Task: estimate the B3PW91 result for orthorhombic GaAl2BAs4 (space group #25).
Answer: theoretical maximum gap around the Fermi energy 1.813 eV and theoretical highest occupied to lowest unoccupied eigenvalue gap 1.813 eV

Task: estimate the r2SCAN+rVV10 result for a (100)-oriented tetragonal AuAg2Sn surface (space group #119) (4.3 Å thick) (remark: doubtful).
Answer: DOS near EF (about ±0.2 eV) 0.328 states/eV per atom

Q: What does PBEsol give for a (001)-oriented monoclinic Cs2MoO2S2 surface (space group #15) (13.1 Å thick)?
A: The theoretical energy gap is 2.38 eV.

Q: What does LDA give for AuCrTe2 (space group R-3m)?
A: The magnetization M is 0.76 μB per atom.

Q: What does HSE06 give for trigonal Ba3Ta2TiO9 (space group #164)?
A: The DOS near EF (about ±0.4 eV) is 0.214 states/eV per atom.

Q: What does HSE12s give for trigonal Ta2MoSe4Te2 (space group #156)?
A: The DOS near EF (about ±0.4 eV) is 0.495 states/eV per atom.

Q: What does r2SCAN+rVV10 give for monoclinic Hf3Rh2PdGaAl2 (space group #8)?
A: The DOS near EF (about ±0.4 eV) is 0.429 states/eV per atom.

Task: estimate the SevenNet-0 (machine-learned potential) result for Au substituting for Pt (12-fold site) in Pt5Sn2 (space group P4/mmm) (1 in 20).
Answer: substitutional energy 0.44 eV

Q: What does PBEsol give for a (110)-oriented tetragonal TiW4 surface (space group #87) (10.0 Å thick)?
A: The WF is 4.18 eV.

Q: What does PBEsol give for tetragonal MgHf2In3 (space group #123)?
A: The atomic volume is 21.2 Å³ per atom.

Q: What does PBEsol give for cubic perovskite KNiF3?
A: The largest local magnetic moment (spin contribution) is 1.500 μB.
As measured, it has an ordered moment of 2.2 μB (perovskite, for Ni).

Q: What does LDA give for Sb on the Si site (site 12 of 14) in rhombohedral ordered Ge0.125Si0.875 (space group #160) (1/42 substitution) (remark: doubtful: it includes the strain energy of another functional's geometry)?
A: The substitutional energy is 1.02 eV.

Task: estimate the PBEsol result for a (110)-oriented orthorhombic Ga3PAs2 surface (space group #36) (11.6 Å thick).
Answer: CBM depth below vacuum 3.91 eV

Q: What does HSE06 give for a neutral Al-on-Co antisite defect (site 1 of 2) in tetragonal Co2NiAl (space group #119) (supercell of 32 atoms)?
A: The DOS near EF (about ±0.4 eV) is 0.333 states/eV per atom, the spin polarisation near the Fermi level is -19.53 %, the total magnetization of the cell is 27.58 μB and the largest local magnetic moment (spin contribution) is 1.901 μB.

Q: What does r²SCAN give for a neutral vacancy on the S sublattice in a sheet of GaSF (supercell of 48 atoms) (remark: doubtful)?
A: The ionisation energy is 6.79 eV.

Task: estimate the mBEEF result for orthorhombic CaRu2CP (space group #63) (remark: doubtful: it includes the strain energy of another functional's geometry).
Answer: enthalpy of formation -0.49 eV per atom

Task: estimate the HISS result for a (11-20)-oriented hexagonal HCoOCl surface (space group #186) (4.9 Å thick).
Answer: ionisation energy 8.96 eV

Q: What does PBEsol give for monoclinic Mg4Au6InHg (space group #10)?
A: The DOS near EF (about ±0.4 eV) is 0.253 states/eV per atom and the maximum zone-centre phonon frequency ω_max of the modelled cell is 253.3 cm-1.

Task: estimate the HSEsol result for monoclinic In2BiSbO4 (space group #10) (remark: doubtful).
Answer: DOS near EF (about ±0.4 eV) 0.142 states/eV per atom

Q: What does mBEEF give for monoclinic Ge2Si (space group #8)?
A: The theoretical maximum gap around the Fermi energy is 0.695 eV and the theoretical highest occupied to lowest unoccupied eigenvalue gap is 0.695 eV.

Q: What does PBEsol+DMFT give for tetragonal LaScRhSi2 (space group #119)?
A: The maximum PM-phase persistent d-shell moment is 0.027 μB, the max. d-shell μ_inst is 1.212 μB and the effective mass enhancement is 1.025.

Q: What does HSE06+D3(BJ) give for monoclinic AlGa2S3 (space group #8)?
A: The theoretical energy gap is 2.70 eV.

Q: What does LAK give for a neutral vacancy on the Bi sublattice in tetragonal YbBi2O4I (space group #123) (supercell of 32 atoms)?
A: The DOS near EF (about ±0.4 eV) is 0.848 states/eV per atom.

Task: estimate the PBEsol result for hcp In.
Answer: DOS near EF (about ±0.4 eV) 0.468 states/eV per atom

Task: estimate the LDA result for a sheet of Ca2HgI4 (space group R-3m) (1 layer).
Answer: electron effective mass 0.54 m_e

Q: What does r2SCAN-L give for YNi2Ga (space group R-3m) (remark: doubtful: it includes the strain energy of another functional's geometry)?
A: The enthalpy of formation is -0.54 eV per atom.

Q: What does PBEsol give for a (110)-oriented tetragonal CaLa4Y surface (space group #123) (10.4 Å thick)?
A: The surface formation energy is 0.84 J/m2.

Task: estimate the PBEsol result for Ge on the Al site (site 1 of 3) in tetragonal TaRh4Al5 (space group #123) (1/20 substitution).
Answer: substitutional energy 1.59 eV

Task: estimate the vdW-DF2 result for a (11-20)-oriented rhombohedral Mg2Pb2SnS5 surface (space group #160) (7.9 Å thick) (remark: doubtful: the cells may differ in a second way, such as a distortion that only some of them made, so their differences needn't come from the stated change).
Answer: CBM depth below vacuum 3.55 eV

Q: What does r2SCAN+D3(BJ) give for Sc5Ir3 (space group P63/mcm)?
A: The DOS near EF (about ±0.4 eV) is 0.738 states/eV per atom.

Task: estimate the vdW-DF-C09 result for a (10-11)-oriented ilmenite-type ZnSnO3 surface (4.4 Å thick).
Answer: theoretical energy gap 1.75 eV
Experiment gives bulk ZnSnO3 (R-3) a band gap of 3.7 eV (powder, optical absorption).

Q: What does r²SCAN give for Fe3GaAl2 (space group P4/mmm) (remark: doubtful: the average over energy may be far from the value at the Fermi level itself, and can even change the other way)?
A: The spin polarisation near the Fermi level is -17.05 %.